Crystal & Symmetry & Method & Remark & Calculated electronic band gap [eV] & measured \\
\hline
MgHfO$_2$F$_2$ & Cmmm, no. 65 & HSE & - & 6.70 & - \\
NO$_2$F & Fdd2, no. 43 & HSE & - & 6.62 & - \\
Tb$_5$Al$_3$ & P6$_3$/mcm, no. 193 & GGA-PBEsol & 4f levels left out & 0.00 & - \\
MoBO3 & P63/m & HSE & - & 3.26 & - \\
CsCu$_3$S$_2$ & P-3m1, no. 164 & HSE & - & 2.68 & - \\
LaAlN$_2$ & P3$_1$, no. 144 & HSE & - & 3.11 & - \\
ZnBeTe2 & P-4m2 & an optimally tuned hybrid with spin-orbit coupling & - & 2.64 & - \\
Ga$_6$Ge$_4$O$_{15}$ & P3, no. 143 & HSE & - & 4.03 & - \\
Cu$_2$TiTe$_3$ & Pmmn, no. 59 & r2SCAN+rVV10 & - & 0.46 & - \\
LiCu$_2$VS$_4$ & P-42m, no. 111 & HSE & - & 1.95 & - \\
ScRhGe & Pnma, no. 62 & HSE & - & 0.00 & - \\
Mo$_2$SiSe$_2$S$_4$ & P2$_1$/c, no. 14 & HSE & - & 1.74 & - \\
ZrBr$_2$ & P6$_3$/mmc, no. 194 & r²SCAN & - & 0.81 & - \\
K$_2$CoPt$_2$S$_4$ & C2/m, no. 12 & HSE & - & 1.93 & - \\
Zn3P4S & Pna21 & r2SCANh & - & 1.78 & - \\
MgAl2As2Se & Pmn21 & HSE & - & 2.24 & - \\
RaGeO$_3$ & P6$_3$/mmc, no. 194 & HSEsol & - & 5.38 & - \\
BaGeO$_3$ & P6$_3$cm, no. 185 & HSE & - & 5.62 & - \\
Ca$_2$BiSbO$_6$ & P2$_1$/c, no. 14 & HSE & - & 3.56 & - \\
SiS$_2$ & P4$_2$/nmc, no. 137 & HSE & - & 3.01 & - \\
InGaN2 & Pmc21 & HSE & - & 1.63 & In0.5Ga0.5N (alloy, wurtzite, P63mc): band gap 1.75 eV (film, 295 K, optical absorption) \\
HgTe$_2$ & Pa-3, no. 205 & HSE & - & 0.00 & - \\
ordered Cs$_2$Hg$_{0.5}$Zn$_{0.5}$P & R-3m, no. 166 & HSE & - & 1.78 & - \\
ordered CaZr$_{0.25}$Ti$_{0.75}$SiO$_5$ & P-1, no. 2 & PBE0 & - & 5.70 & - \\
SiO2 & P21 & HSE & - & 7.54 & SiO2 (amorphous, fused silica): band gap 9.0 eV (298 K) \\
TaSe2 & C2/m & optB86b-vdW & - & 0.00 & TaSe2 (phase not stated): band gap 0 eV (a metal, no gap) \\
SrZnTaN$_3$ & Cc, no. 9 & DD-RSH-CAM with spin-orbit coupling & - & 4.17 & - \\
Pb$_2$GeO$_6$ & P321, no. 150 & HSE & - & 0.77 & - \\
ordered InGe$_{0.5}$Si$_{0.5}$Se & R3m, no. 160 & HSE06+D3 & - & 1.14 & - \\
Bi$_2$O$_3$ & Fd-3m, no. 227 & DD-RSH-CAM with spin-orbit coupling & - & 4.28 & Bi2O3 (tetragonal): band gap 2.78 eV \\
MgPtO$_2$ & C2/m, no. 12 & HSE & - & 2.02 & - \\
ScAlTeO$_6$ & P312, no. 149 & HSE & - & 5.18 & - \\